Task: estimate the PBE result for Sn2NiCu3Ag2 in Pm (remark: doubtful: it includes the strain energy of another functional's geometry).
Answer: formation energy 0.05 eV/atom

Task: estimate the r2SCAN result for ScBSb2 in Amm2 (remark: doubtful: it includes the strain energy of another functional's geometry).
Answer: formation energy 0.09 eV/atom

Q: What does rev-vdW-DF2 give for BiRuO3 in P4mm?
A: The formation energy is -1.00 eV/atom.

Q: What does LAK give for Ge4WSiO8 in P2/m (remark: doubtful: it includes the strain energy of another functional's geometry)?
A: The formation energy is -1.62 eV/atom.

Q: What does LDA give for Nb2HfCN2 in P3m1?
A: The formation energy is -1.37 eV/atom.

Q: What does SCAN give for LuTe in P6_3/mmc (remark: doubtful: it includes the strain energy of another functional's geometry)?
A: The formation energy is -1.20 eV/atom.

Task: estimate the WC result for ordered BaZr0.5Ti0.5O3 in P4mm.
Answer: formation energy -3.45 eV/atom

Q: What does vdW-DF give for CuNiTe2 in R-3m?
A: The formation energy is 0.09 eV/atom.

Q: What does MACE-MPA-0 (machine-learned potential) give for ordered Cd0.5Zn0.5O in I4_1/amd?
A: The formation energy is -1.26 eV/atom.

Q: What does revPBE give for ordered Mg0.8Zn0.2O in I4/m?
A: The formation energy is -2.38 eV/atom.

Task: estimate the r2SCAN+D3(BJ) result for rock-salt SrO.
Answer: formation energy -3.03 eV/atom
Experiment gives SrO (Fm-3m) a formation enthalpy of -3.068 eV/atom (298 K, Kubaschewski thermochemical tables).

Task: estimate the r2SCAN result for TaTiSi in Ima2.
Answer: formation energy -0.69 eV/atom

Task: estimate the MACE-MPA-0 (machine-learned potential) result for Co3NiZr2 in R-3m.
Answer: formation energy -0.34 eV/atom

Q: What does PBE+D3(BJ) give for ordered W0.75Mo0.25S1.25Se0.75 in Pm?
A: The formation energy is -0.83 eV/atom.

Q: What does MACE-MPA-0 (machine-learned potential) give for ordered Na0.5Li0.5FeBi in P4mm?
A: The formation energy is 0.08 eV/atom.

Q: What does PBEsol give for ordered Ge0.25Si0.75C in Cm?
A: The formation energy is -0.10 eV/atom.

Q: What does PBEsol give for MgAgAs-type NiLuSb?
A: The formation energy is -0.94 eV/atom.

Q: What does r2SCAN give for In2Ba3O6 in I4/mmm?
A: The formation energy is -2.41 eV/atom.

Q: What does rVV10 give for ordered Ge0.5Sn0.5O in P4mm?
A: The formation energy is -1.32 eV/atom.

Task: estimate the PBE+D3(BJ) result for ZnGeN2 in P-6m2.
Answer: formation energy 0.66 eV/atom

Q: What does PBEsol give for PbSnTa2S4 in P-6m2?
A: The formation energy is -0.94 eV/atom.

Task: estimate the r2SCAN result for HfZrSi2O8 in C222.
Answer: formation energy -3.17 eV/atom

Q: What does PET-OMat-S (machine-learned potential) give for Mn2FeCSi in P4/mmm?
A: The formation energy is -0.15 eV/atom.

Q: What does vdW-DF-cx give for NiInCo in P3m1?
A: The formation energy is 0.40 eV/atom.